Ge<sub>3</sub>PO<sub>4</sub>F<sub>3</sub> (P1) | r²SCAN | electron effective mass: 1.35 m_e
Pt<sub>2</sub>Ge<sub>2</sub>TeS (P2<sub>1</sub>) | AM05 (remark: doubtful: it includes the strain energy of another functional's geometry) | E<sub>form</sub>: -0.46 eV atom⁻¹
Rb<sub>2</sub>Au<sub>2</sub>SeS (Amm2) | r²SCAN | relative permittivity ε<sub>r</sub> (electronic contribution, averaged over directions): 4.261 | mean long-wavelength refractive index: 2.064
Ba<sub>2</sub>ZrS<sub>2</sub>Te<sub>2</sub> (I4/mmm) | revM06 | theoretical energy gap: 2.04 eV
antifluorite Li<sub>2</sub>Te (Fm-3m), under biaxial strain of -1% in the (001) plane | PBEsol+D3(BJ) | average volume per atom: 20.9 Å³ per atom [lab value: unstrained Li2Te (Fm-3m): volume 22.93 Å³/atom (diffraction)]
PdGeTe<sub>4</sub> (P2/m) | optPBE-vdW (remark: without LO-TO splitting) | highest optical phonon frequency at Γ: 172 cm^-1
Co<sub>4</sub>AlIn<sub>2</sub>Ge (Pmmm), +4.5% biaxial (001) strain at constant perpendicular cell length | GGA-PBEsol | net magnetic moment μ: 0.25 μB per atom
Hf<sub>4</sub>N<sub>4</sub>At<sub>3</sub>Br (Fmm2) | DD-PBE0 | theoretical energy gap: 2.21 eV
Sc<sub>6</sub>N<sub>3</sub>SO<sub>2</sub> (C2/m) | GAM | average volume per atom: 12.7 Å³ per atom
ScRhPt2 (P4/mmm), -1% axial strain in the [100] direction | r²SCAN | mean density of states in a window of roughly ±0.2 eV centred on E<sub>F</sub>: 0.798 states/eV per atom | mean carrier speed at the Fermi energy: 4.496 10⁵ m/s | strain energy per atom: 1.030 meV/atom | uniaxial stress (tension positive): -2.094 GPa
Sr2Si3Al (P-6m2) | MACE-MPA-0 (machine-learned potential) (remark: without LO-TO splitting) | highest optical phonon frequency at Γ: 408 cm^-1
CsAgMgTe<sub>2</sub> (I-4m2), +3% strain along the [100] axis, no transverse cell relaxation | B3LYP | theoretical energy gap: 2.77 eV
Li2TiN2 (P-3m1), +2.4% uniaxial strain along [1-100], other dimensions held | LDA+U | theoretical energy gap: 1.27 eV
MgGeN<sub>2</sub> (I-42d) | MS1 | harmonic mean of the directional hole effective masses: 0.591 m_e
Ag<sub>2</sub>GeSSe<sub>2</sub> (Cmc2<sub>1</sub>) | LDA | theoretical energy gap: 0.00 eV
CuAuMg6Zn4 (Imm2) | r²SCAN | theoretical energy gap: 0.00 eV